Calculated properties

With r2SCAN+rVV10, we obtain for HfLuNO₂ in #62 a volume of 11.4 Å^3/atom.
Calculations on Cu₂NaO₄Rb in #59 with r2SCAN+rVV10 yield a calculated density of 4.05 g/cm³, a decomposition energy ΔEd (compound minus competing phases) of 36 meV atom⁻¹ and a cohesive energy (E_coh) of 3.84 eV/atom.
In the lab, Li2B4O7 (I41cd) shows a volume of 8.89 Å³/atom (diffraction). Calculations on dilithium tetraborate (Li₂B₄O₇) in #110 with HSE06 hybrid DFT yield a volume of 9.3 Å^3/atom.
Calculations on Al₃PSe₃ in #7 with r2SCAN meta-GGA yield a volume of 23.7 Å^3/atom.
Calculations on CrGeMnO₆ in #31 with r2SCAN+U (remark: the magnetic order is undecided) yield a magnetic moment per atom of 0.56 μB/atom.
Calculations on AlP₂Sc in #122 with r2SCANh yield a theoretical smallest direct gap of 2.40 eV, a calculated density of 2.40 g/cm³ and a decomposition energy ΔEd (compound minus competing phases) of 329 meV atom⁻¹.
Calculations on BCa₃N₃ in #123 with DD-RSH-CAM yield a theoretical excess of the smallest direct bandgap over the fundamental bandgap at the DD-RSH-CAM level of 0.01 eV.
Calculations on Br₂Te₂W₃ in #146 with r2SCAN+D4 yield a formation enthalpy of -0.12 eV/atom.
Experimentally, Cs3BiCl6 (C2/c) has a volume of 36.04 Å³/atom (diffraction). Calculations on cesium hexachlorobismuthate(III) (Cs₃BiCl₆) in #14 with DFT (PBE) yield a volume of 41.1 Å^3/atom.
With r2SCAN meta-GGA, we obtain for In₂Mg₂Se₅ in #5 a formation enthalpy of -1.03 eV/atom.
Calculations on Cl₅CsHg₄ in #8 with HSE06 hybrid DFT yield a theoretical smallest direct gap of 3.51 eV.
With r2SCAN meta-GGA, we obtain for H₆Rb₂Ti in #225 a calculated density of 2.19 g/cm³, a decomposition energy ΔEd (compound minus competing phases) of 180 meV atom⁻¹ and a cohesive energy (E_coh) of 2.36 eV/atom.
Calculations on In₅RhSm in #123 with r2SCAN meta-GGA (remark: 4f moments left out) yield a magnetic moment per atom of 0.00 μB/atom.
With r2SCAN+rVV10, we obtain for CsAu2Hg2 in I4/mmm a compression modulus of 44 GPa.
Calculations on Cl₄I₂PdTl₂ in #139 with r2SCAN+rVV10 yield a calculated density of 5.76 g/cm³, a decomposition energy ΔEd (compound minus competing phases) of 22 meV atom⁻¹ and a cohesive energy (E_coh) of 2.71 eV/atom.
Calculations on Li₂Sb in #190 with r2SCAN meta-GGA yield a magnetic moment per atom of 0.00 μB/atom.
Calculations on AlH₆LiRb₂ in #164 with AFQMC on cohesion (with the RPA's size correction) yield an AFQMC atomization energy per atom of 2.45 eV/atom and a proportion of the cohesion energy arising from correlation effects of 28 %.
Calculations on CsSbSn in #44 with HSE06 hybrid DFT yield a theoretical smallest direct gap of 1.27 eV.
Calculations on Cl₅KRb₂V in #123 with r2SCAN+rVV10 yield a highest magnetic moment on any atom of 2.41 μ_B, a magnetic polarization J of 0.00 T and an energy by which FM order is favored over the best competing order of -60 meV per magnetic atom.
Calculations on C₅H₃NCl₄ in #1 with r2SCAN+D4 yield a calculated density of 1.66 g/cm³ and a decomposition energy ΔEd (compound minus competing phases) of 262 meV atom⁻¹.
With r2SCAN meta-GGA, we obtain for B₅CuScTi₂ in #63 (NSP calculation) a modulus of elasticity in shear of 179 GPa and a tensile modulus of 414 GPa.
Calculations on CrGdS₃ in #63 with DFT (PBE) yield a highest magnetic moment on any atom of 6.86 μ_B, a magnetic polarization J of 0.50 T and an energy by which FM order is favored over the best competing order of -7 meV per magnetic atom.
Calculations on L10 GaTi in #123 with r2SCAN meta-GGA yield a compression modulus of 128 GPa.
Calculations on CaHgSn in #194 with r2SCAN+rVV10 yield a magnetic moment per atom of 0.00 μB/atom.